When hexagonal vanadium mononitride (P63mc) is calculated with DFT-PBEsol (remark: without LO-TO splitting), the highest-frequency Γ mode without LO–TO splitting is 663 1/cm. We ran optB88-vdW on rhombohedral AlTlSSe (R3m) ((0001) biaxial strain, ε = +1.5%) (remark: without LO-TO splitting) and found that its highest-frequency Γ mode without LO–TO splitting is 342 1/cm. When Te (P3121) is measured, the shear modulus is 15.7 GPa (291 K), the Young's modulus is 40 GPa (hexagonal), the C11 is 33 GPa, the C12 is 8.45 GPa (single crystal), the C13 is 25 GPa (trigonal, adiabatic) and the C33 is 70.8 GPa (single crystal). When trigonal tellurium (P3121) is calculated with PBEsol+D4, the arithmetic mean of the Voigt and Reuss shear moduli is 27.74 GPa, the Hill-averaged Young's modulus is 68.69 GPa, the single-crystal elastic constant C11 is 65.58 GPa, the single-crystal elastic constant C12 is 15.26 GPa, the single-crystal elastic constant C13 is 40.25 GPa and the single-crystal elastic constant C33 is 100.8 GPa. When trigonal Ni2Zr3CoSi3 (P3m1) is calculated with DFT-PBE (remark: doubtful), the density of states within about 0.2 eV of the Fermi energy is 0.571 states/eV per atom. We ran DFT-r2SCAN on Si5C4Ge (Imm2) and found that its distance from silicon to the furthest atom in its first coordination sphere is 1.949 Å. When rhombohedral AlY2ScO6 (R3) is calculated with WC (remark: doubtful), the electron effective mass m* is 1.71 mₑ. When B3NPAs (P3m1) is calculated with SevenNet-l3i5 (machine-learned potential), the cell volume per atom is 10.6 Å³ per atom. We ran DFT-PBE on orthorhombic AgCoW2 (Pmmm) and found that its ρ is 14.86 g/cm³, its avg. NN distance rNN is 2.619 Å, its lattice parameter along the a axis is 2.720 Å, its unit-cell parameter b is 3.967 Å, its length of lattice vector c is 5.535 Å and its mean W-site bond distance (CN = 11) is 2.743 Å. When tetragonal AgScC2 (P4/nmm) (under an applied pressure of 6 GPa) is calculated with DFT (LDA), the density of states within about 0.2 eV of the Fermi energy is 0.197 states/eV per atom. We ran DFT (LDA) on NbWCo6 (P-6m2) (spins ferromagnetic) (remark: doubtful: the smearing may have much effect on the result) and found that its net magnetic moment μ is 0.00 μB/atom. When orthorhombic Pb2SbNbO6 (Amm2) ((001) plane strained biaxially by +2.4%, remaining dimensions unchanged) is calculated with DFT-PBEsol, the directionally averaged hole effective mass (harmonic mean) is 1.053 mₑ, the elastic strain energy is 11.25 meV atom⁻¹ and the mean in-plane stress σ∥ (positive = tensile) is 4.921 GPa. We ran DFT-r2SCAN on cubic InKCs2I6 (Fm-3m) and found that its cell volume per atom is 48.8 Å³ per atom.